Calculated properties

Q: What does LDA give for cubic KRbAgAlF6 (space group F-43m)?
A: The bulk modulus is 69 GPa.

Q: What does PBEsol give for rhombohedral NaCrSe2 (space group R-3m)?
A: The volume is 20 Å³ per atom.
Experiment gives it a volume of 20.50 Å³/atom (300 K, diffraction).

Q: What does PBEsol give for orthorhombic TiVO4 (space group Cmmm)?
A: The lattice constant a is 6.441 Å, the lattice constant b is 6.502 Å, the lattice constant c is 2.877 Å, the density is 4.488 g/cm³, the mean distance to the nearest neighbour is 1.920 Å and the mean distance from Ti to its 6 nearest neighbours is 1.951 Å.

Q: What does GFN1-xTB (tight binding) give for trigonal Bi3TeSe2 (space group P3m1)?
A: The bulk modulus is 66 GPa.

Task: estimate the rev-vdW-DF2 result for a (001) slab of α-cristobalite SiO2 (8.8 Å film).
Answer: electron affinity 4.3 eV
Experimentally, SiO2 (phase not stated) has an electron affinity of 0.9 eV.

Task: estimate the r²SCAN result for a neutral Si vacancy defect (site 7 of 15) in monoclinic GeSi15 (space group Cm) (48-atom cell).
Answer: mean outward shift of the defect site's first shell of neighbours -0.517 Å and largest shift of a host atom 1.855 Å

Task: estimate the HSE06@PBE result for the (110) surface of CsCl-type CsBr (space group Pm-3m) (9.0 Å film).
Answer: ionization potential 6.0 eV
Experiment gives CsBr (Pm-3m) an ionisation energy of 7.29 eV (photoelectric threshold).

Q: What does PBE give for a (10-10) slab of trigonal PdNi2 (space group P-3m1) (9.1 Å film)?
A: The net magnetic moment is 0.6 μB per atom.

Q: What does r²SCAN give for substitutional vanadium on the W site (site 1 of 2) in gamma-WO3 (1 in 8) (remark: doubtful: the moment doesn't fit the electron count, so bands are partly filled on this k-mesh)?
A: The calculated widest gap near the Fermi level is 1.742 eV and the calculated gap between filled and empty levels is 0.000 eV.
As measured, WO3 (P21/c) has a band gap of 2.8 eV (n-type).

Q: What does LDA give for a (110) slab of rock-salt TiN (7.4 Å film)?
A: The work function is 3.4 eV.
Experiment gives TiN (Fm-3m) a work function of 4.5 eV (approximate value).

Q: What does PBEsol give for monoclinic Zr2TiMoSi4 (space group Pm)?
A: The density of states within about 0.4 eV of the Fermi level is 0.571 states/eV per atom.

Task: estimate the LDA result for trigonal W2Ta2S3Te5 (space group P3m1) (remark: doubtful: it includes the strain energy of another functional's geometry).
Answer: formation energy -0.4 eV per atom

Q: What does PBEsol give for monoclinic HfZrS4 (space group P21/m)?
A: The lattice constant a is 6.498 Å, the lattice constant b is 3.751 Å and the lattice constant c is 10.06 Å.

Q: What does PBEsol give for α-MoSi2 (space group I4/mmm)?
A: The volume is 13 Å³ per atom.
When it is measured, the volume is 13.42 Å³/atom (diffraction).

Q: What does PBEsol give for a neutral Na vacancy in NaAg2 (space group Fd-3m) (24-atom cell, Na-rich)?
A: The formation energy is 1.3 eV.

Q: What does LDA give for orthorhombic NaCd (space group Pmmn)?
A: The density of states within about 0.2 eV of the Fermi level is 0.360 states/eV per atom.

Task: estimate the PBEsol result for a neutral Ge vacancy defect (site 2 of 7) in rhombohedral Ge7Si (space group R3m) (32-atom cell, Ge-rich) (remark: doubtful).
Answer: formation energy 2.2 eV

Q: What does PBEsol give for tetragonal La3In4Ga (space group I4/mcm)?
A: The formation energy is -0.6 eV per atom.

Task: estimate the r²SCAN result for the (10-10) surface of MnNbC2 (space group P63/mmc) (4.9 Å film) (remark: doubtful: it includes the strain energy of another functional's geometry).
Answer: surface energy 2.0 J/m²

Q: What does r²SCAN give for a neutral Ti vacancy in D022 TiAl3 (space group I4/mmm) (36-atom cell)?
A: The mean outward shift of the defect site's first shell of neighbours is -0.022 Å and the largest shift of a host atom is 0.145 Å.

Q: What does rev-vdW-DF2 give for a two-dimensional structure of 2H-WS2 (space group P63/mmc) (4 layers)?
A: The mean distance to the nearest neighbour is 2.416 Å, the height between the outermost atoms is 21.81 Å and the mean spacing of the layers is 6.218 Å.

Task: estimate the SevenNet-l3i5 (machine-learned potential) result for N substituting for O (next to 2 Ti) in Ba3TaTi2O9 (space group P-3m1) (1 in 18).
Answer: substitution energy 2.9 eV

Q: What does LDA give for substitutional Sb on the Bi site in hexagonal MnBi (space group P63/mmc) (12.5% Sb)?
A: The lattice constant a is 4.108 Å, the lattice constant c is 5.467 Å, the mean distance from the doped site to its 6 nearest neighbours is 2.655 Å and the change in volume per atom is -1.860 %.

Q: What does revPBE give for rhombohedral In3GaO6 (space group R3)?
A: The calculated band gap is 1.5 eV.